{"formula": "Ce2GeIr", "sg": "P21/m", "xc": "MACE-MPA-0 (machine-learned potential)", "volume [Å^3/atom]": 23.7}
{"formula": "Fe3GeMg2", "sg": "R-3m", "xc": "MS0", "remark": "doubtful: it includes the strain energy of another functional's geometry", "formation energy from the elements [eV/atom]": -0.13}
{"formula": "Li3BiTe4", "sg": "I4/mmm", "xc": "PBEsol", "formation energy from the elements [eV/atom]": -0.46}
{"formula": "DyInSe2", "sg": "R-3m", "xc": "MACE-MPA-0 (machine-learned potential)", "formation energy from the elements [eV/atom]": -1.32}
{"formula": "Pd3Sn4", "sg": "R-3m", "xc": "r2SCAN", "density of states within about 0.2 eV of the Fermi energy [states/eV per atom]": 0.338}
{"formula": "Cd5O12V4", "sg": "C2/c", "xc": "MACE-MPA-0 (machine-learned potential)", "lowest ω_opt(Γ) (< 0 if imaginary) [1/cm]": 60.56}
{"formula": "CrS", "sg": "P63/mmc", "xc": "vdW-DF-cx", "remark": "not the ground state", "avg. Fermi velocity v_F [10⁵ m/s]": 3.355, "electron spin polarization in an energy window around E_F [%]": -4.47, "largest single-site spin moment (m_max) [Bohr magnetons]": 2.542, "measured": "CrS (monoclinic, C2/c): ordered moment 3.4 μB (for Cr, neutron diffraction)"}
{"formula": "Mo2Se8TaW", "sg": "Imm2", "xc": "rev-vdW-DF2", "density of states within about 0.4 eV of the Fermi energy [states/eV per atom]": 0.302}
{"formula": "FK3O4Se", "sg": "I4/mcm", "xc": "r2SCAN", "lattice constant a [angstrom]": 7.276, "unit-cell parameter c [angstrom]": 11.45, "density [g/cm³]": 3.061, "mean nearest-neighbor separation [angstrom]": 2.122, "shortest Se–X distance (X in the first shell) [angstrom]": 1.655, "longest Se bond length in the first coordination shell [angstrom]": 1.655}
{"formula": "MnN", "sg": "I4/mmm", "case": "+2% biaxial strain in the (100) plane", "xc": "HSE06", "density of states within about 0.4 eV of the Fermi energy [states/eV per atom]": 0.205, "largest single-site spin moment (m_max) [Bohr magnetons]": 3.636, "measured": "unstrained MnN (theta-MnN, tetragonally distorted NaCl type, I4/mmm): ordered moment 3.3 μB (for Mn, 300 K, neutron powder diffraction)"}
{"formula": "SSe2Y2", "sg": "R3m", "case": "cell parameters taken from Bi2SSe2", "xc": "DD-RSH-CAM", "computed energy band gap [eV]": 3.24}
{"formula": "GeI4Tl2", "sg": "I4/mmm", "xc": "PET-OMAD-S (machine-learned potential)", "volume [Å^3/atom]": 39.4}
{"formula": "IrLaLu5Se2", "sg": "Amm2", "case": "cell parameters taken from LaLu5IrTe2", "xc": "r2SCAN", "density of states within about 0.2 eV of the Fermi energy [states/eV per atom]": 0.807}
{"formula": "C2FeY", "sg": "Amm2", "xc": "PBEsol", "remark": "without LO-TO splitting", "ω_max(Γ) [1/cm]": 1213}
{"formula": "AlN", "sg": "Fm-3m", "xc": "SCAN+rVV10", "volume [Å^3/atom]": 8.1, "measured": "AlN (P63mc): volume 10.43 Å³/atom (diffraction)"}
{"formula": "Al2As2Ga3InSb4", "sg": "P1", "case": "uniaxial ε_[010] = +2%, ε_⊥ = 0", "xc": "MACE-MPA-0 (machine-learned potential)", "energy relative to the unstrained structure [meV/atom]": 3.159, "tension-positive uniaxial stress [GPa]": 1.738}
{"formula": "B-tantala", "case": "-4.5% strain applied along the [100] axis", "xc": "GW (G0W0 from r2SCAN)", "computed minimum direct band gap [eV]": 5.188, "measured": "unstrained Ta2O5 (Amm2): band gap 4.0 eV (powder, diffuse reflectance)"}
{"formula": "HgS4Te2Zn5", "sg": "R3", "xc": "vdW-DF-cx", "formation energy from the elements [eV/atom]": -0.65}
{"formula": "CdNi2Ta", "sg": "P4/mmm", "xc": "PBEsol", "volume [Å^3/atom]": 14.6}
{"formula": "CeLaCd3Pb3", "sg": "P-4m2", "case": "-2.4% biaxial strain in the (100) plane", "xc": "r2SCAN", "density of states within about 0.2 eV of the Fermi energy [states/eV per atom]": 0.998, "energy relative to the unstrained structure [meV/atom]": 9.368, "half-trace of the in-plane stress tensor (compression negative) [GPa]": -2.334}
{"formula": "CoNiTaTi", "sg": "F-43m", "xc": "BLYP", "density of states within about 0.2 eV of the Fermi energy [states/eV per atom]": 1.259, "avg. Fermi velocity v_F [10⁵ m/s]": 2.700, "electron spin polarization in an energy window around E_F [%]": 16.33, "largest single-site spin moment (m_max) [Bohr magnetons]": 0.929}
{"formula": "AsBaFHg", "sg": "P4/nmm", "case": "at p = 1.5 GPa", "xc": "LDA", "volume [Å^3/atom]": 21.2}
{"formula": "BaNiO3", "sg": "Pm-3m", "xc": "PBEsol", "density of states within about 0.2 eV of the Fermi energy [states/eV per atom]": 1.054, "electron spin polarization in an energy window around E_F [%]": -70.88, "largest single-site spin moment (m_max) [Bohr magnetons]": 0.677}
{"formula": "Br5ClCrCs2", "sg": "I4mm", "case": "AFM stacking of FM (001) layers", "xc": "AM05", "net magnetization [Bohr magnetons per atom]": 0.00}
{"formula": "Bi2GeIn4Te", "sg": "I-42m", "case": "cell parameters taken from In4GeSb2Te", "xc": "LAK", "computed energy band gap [eV]": 0.00}
{"formula": "RhCu7", "sg": "Fm-3m", "xc": "PET-OMat-S (machine-learned potential)", "lowest ω_opt(Γ) (< 0 if imaginary) [1/cm]": 101.0}
{"formula": "AsCaMn", "sg": "P4/nmm", "case": "at p = 4.5 GPa", "xc": "LDA", "net magnetization [Bohr magnetons per atom]": 0.66}
{"formula": "Sc5GaN6", "sg": "C2/m", "case": "+1% biaxial strain in the (001) plane", "xc": "PET-MAD-S 1.6 (machine-learned potential)", "volume [Å^3/atom]": 11.2}
{"formula": "arsenic selenide (As2Se3)", "sg": "C2/m", "case": "at p = 1.5 GPa", "xc": "LDA", "electron band mass [m₀]": 0.12, "measured": "As2Se3 (phase not stated) at ambient pressure: electron mass 0.36 m_e"}
{"formula": "Zr2OsSi2", "sg": "C2/m", "xc": "PBEsol", "lowest ω_opt(Γ) (< 0 if imaginary) [1/cm]": 108.4}
{"formula": "CSi4Sn", "sg": "P3m1", "case": "(0001) plane strained biaxially by -2%", "xc": "r2SCAN+rVV10", "lattice constant a [angstrom]": 3.336, "unit-cell parameter c [angstrom]": 21.80, "density [g/cm³]": 3.844, "mean nearest-neighbor separation [angstrom]": 2.166, "shortest Sn–X distance (X in the first shell) [angstrom]": 2.338, "longest Sn bond length in the first coordination shell [angstrom]": 2.651}
{"formula": "AgBaMg", "sg": "P4/nmm", "xc": "r2SCAN", "second-order elastic constant C33 [GPa]": 20.44, "second-order elastic constant C44 [GPa]": 9.50, "Poisson's ratio ν_H in the Hill approximation": 0.393, "isotropic aggregate V_P [km/s]": 2.449, "shear sound speed (polycrystalline) [km/s]": 1.028, "Debye characteristic temperature from elastic data [K]": 109.3}